- C4H10N2O2 [Pnma], +0.8% biaxial strain in the (100) plane: rVV10 atomic volume 9.5 Å^3/atom [expt.: unstrained C4H10N2O2 (Pnma): volume = 10.03 Å³/atom (293 K, diffraction)]
- Cd3S2Te [Immm]: r2SCAN-L atomic volume 23.1 Å^3/atom
- Ti4Mn3Rh [P4/mmm]: MACE-MPA-0 (machine-learned potential) atomic volume 13.6 Å^3/atom
- CdHgZn4O6 [P3m1]: LDA atomic volume 12.7 Å^3/atom
- Pt2In [P6_3/mmc], -2% biaxial strain in the (0001) plane: HSE06 atomic volume 16.4 Å^3/atom
- SbNbO4 [Cmc2_1]: r²SCAN atomic volume 13.9 Å^3/atom [expt.: SbNbO4 (Pna21): volume = 13.47 Å³/atom (diffraction)]
- PtNO2F6 [Cmmm]: r2SCAN+D3(BJ) atomic volume 12.4 Å^3/atom
- C17Fe5PtO16 [P-1]: r2SCAN+rVV10 atomic volume 14.0 Å^3/atom
- Ga2TeS [P-3m1], -1.6% uniaxial strain along [1-100]: MACE-MPA-0+D3(BJ) (machine-learned potential) atomic volume 25.8 Å^3/atom
- ScCdIn2 [P4/mmm]: optPBE-vdW atomic volume 22.8 Å^3/atom
- Ti3ZrC3 [Cmcm]: MACE-MPA-0 (machine-learned potential) atomic volume 12.2 Å^3/atom
- Sr2RuFeO6 [C2/m], +1% uniaxial strain along [100]: PET-OMat-S (machine-learned potential) atomic volume 12.4 Å^3/atom
- Ti2PtAl3 [R-3m]: r²SCAN atomic volume 15.6 Å^3/atom
- rock-salt ScSe [Fm-3m], -1.5% biaxial strain in the (111) plane: SevenNet-0 (machine-learned potential) atomic volume 20.4 Å^3/atom [expt.: unstrained ScSe (Fm-3m): volume = 20.09 Å³/atom (diffraction)]
- CH3Cl [Cmc21], at 1.5 GPa: r2SCAN+rVV10 atomic volume 10.0 Å^3/atom
- Cs3ClBr2 [P-3m1]: MACE-MPA-0+D3(BJ) (machine-learned potential) atomic volume 45.2 Å^3/atom